Computed values

Mg2CdZnTe4 (Cm) / HSE06 hybrid DFT / computed band gap: 2.4 eV
hexagonal Mn4NiAuN2 (P-6m2, #187), (11-20) surface, film 7.0 angstroms in thickness / HSE06 hybrid DFT / computed band gap: 0.0 eV
orthorhombic Zn8N4H3F (C222, #21) / HSE06 hybrid DFT / computed band gap: 1.9 eV
rhombohedral La4AsTe3 (R-3m, #166) / rev-vdW-DF2 / computed band gap: 0.0 eV
tetragonal NiAsO4 (I4_1md, #109) / HSE06 hybrid DFT / computed band gap: 1.2 eV
CdCl2-type cobalt chloride (R-3m, #166), sheet, 3L / DFT-LDA / computed band gap: 0.0 eV [measured: CoCl2 (R-3m): band gap = 3.9 eV (film, 1 layer, scanning tunnelling spectroscopy at low temperature)]
Hf3RhCu2, (110) film, roughly 9 Å in thickness, a {110} face of the cubic parent, outermost copper substituted with nickel / HSE03 / computed band gap: 0.0 eV
ilmenite-type zinc metasilicate (R-3, #148), (11-20) surface, film 4.8 angstroms in thickness / HSE06 hybrid DFT / computed band gap: 4.6 eV